Calculated properties

SrYRu2Ge2 (space group P4mm) | PBEsol | volume: 21.2 Å³ per atom
Sc2GaN3 (space group P-3m1) | CHGNet 0.3.0 (machine-learned potential) | volume: 10.9 Å³ per atom
TiPdAu (space group I4mm) | HSEsol | volume: 15.4 Å³ per atom
GaBNSb (space group Cm) | r2SCAN | volume: 15.1 Å³ per atom
Al4P2AsSb (space group Pmm2), external pressure of 0.5 GPa | r2SCAN | volume: 22.9 Å³ per atom
CrB-type VB (space group Cmcm) | PET-OMAD-S (machine-learned potential) | volume: 8.9 Å³ per atom [observed: volume = 9.43 Å³/atom (diffraction)]
Ga2Al3P2Sb3 (space group R3m), external pressure of 1.5 GPa | PBEsol | volume: 24.7 Å³ per atom
Mg4NiRh (space group Cmmm), (010) plane strained biaxially by -1% | HISS | volume: 16.6 Å³ per atom
B3NP2 (space group Imm2), uniaxial strain ε = -3% along [010] | GFN1-xTB (tight binding) | volume: 9.5 Å³ per atom
Ag3Sc2Au2Zn (space group P-4m2) | SevenNet-l3i5 (machine-learned potential) | volume: 18.1 Å³ per atom
Zr6PtBiSb (space group P-6) | HSE06 | volume: 22.2 Å³ per atom
cubic TiC | LDA | volume: 9.7 Å³ per atom [observed: volume = 10.13 Å³/atom (diffraction)]